Calculated properties

BST50 (space group P4/mmm), -1% uniaxial strain along [001] by rigid-ion Morse (force field) → strain energy Es 0.610 meV atom⁻¹, σ (uniaxial, tension positive) -1.561 GPa
Al2B2As3P (space group P-6m2) by r2SCAN+D3(BJ) → average DOS within approximately ±0.2 eV of the Fermi level 0.277 states/eV per atom
Ba1 Hf2 O6 Sr1 (space group Imm2), +1.12% shear strain between [100] and [010] by r2SCAN → ⟨dNN⟩ 2.192 Å, minimum first-shell distance around Sr 2.625 Å, distance from strontium to the furthest atom in its first coordination sphere 2.735 Å
Na3V4O8 (space group Pmmn) by PBE+U → E_f -2.37 eV atom⁻¹
gold(I) iodide (space group P42/ncm) by r2SCAN+D3(BJ) (remark: doubtful) → length of lattice vector c 14.00 Å, ⟨dNN⟩ 2.622 Å; vs experimental value: a = 4.355, c = 13.709 Å (295 K, synchrotron powder XRD)
V3Fe3Sn2 (space group P-6m2), +4.5% uniaxial strain along [0001], other dimensions held by PBE → net spin moment 0.78 Bohr magnetons per atom
Cu1 Fe4 O8 Zn1 (space group R3m) by PBE+U → net spin moment 0.79 Bohr magnetons per atom; vs experimental value: Cu0.5Zn0.5Fe2O4 (alloy, Fd-3m): saturation moment per atom 0.671 μB
carbon dioxide (space group P6222) by MACE-MPA-0 (machine-learned potential) → E_f -0.72 eV atom⁻¹
magnesium tin nitride (space group P3m1) by PET-OMat-S+D3(BJ) (machine-learned potential) → E_f -0.41 eV atom⁻¹
beta-FeB (space group Pnma), +0.75% uniaxial strain along [010] by PBE → average DOS within approximately ±0.2 eV of the Fermi level 0.804 states/eV per atom, spin polarization P close to the Fermi level -71.99 %, max. atomic spin moment ms 1.228 μ_B, strain energy Es 0.373 meV atom⁻¹, σ (uniaxial, tension positive) 1.981 GPa; vs experimental value: unstrained FeB (Pnma): ordered moment 1.1 μB (for Fe, 4 K, magnetisation)
zinc telluride (space group R3m) by r2SCAN+D3(BJ) (remark: doubtful: it includes the strain energy of another functional's geometry) → E_f -0.54 eV atom⁻¹; vs experimental value: ZnTe (F-43m): formation enthalpy -30 kcal/mol (298 K)
Co1 Fe7 (space group Im-3m) by LDA → net spin moment 2.13 Bohr magnetons per atom
copper gallium sulfide (space group P3m1) by LDA → average DOS within approximately ±0.2 eV of the Fermi level 0.154 states/eV per atom, ⟨vF⟩ 2.316 10⁵ m/s
Mg1 Se3 Te3 Zn5 (space group P3m1), on the lattice of CdZn5Se3Te3 by PBEsol → polycrystalline shear modulus in the Voigt-Reuss-Hill approximation 20.92 GPa, E_VRH 55.19 GPa, second-order elastic constant C11 80.63 GPa, second-order elastic constant C12 36.87 GPa, second-order elastic constant C13 30.14 GPa
Ge3Si3N8 (space group C2), -1% uniaxial strain along [001] by PBEsol → V/N 10.4 Å^3/atom
zinc silicon nitride (space group R3m), -3% biaxial strain in the (0001) plane, other dimensions held by PBE → strain energy Es 27.65 meV atom⁻¹, direction-averaged in-plane stress σip (positive for tension) -14.36 GPa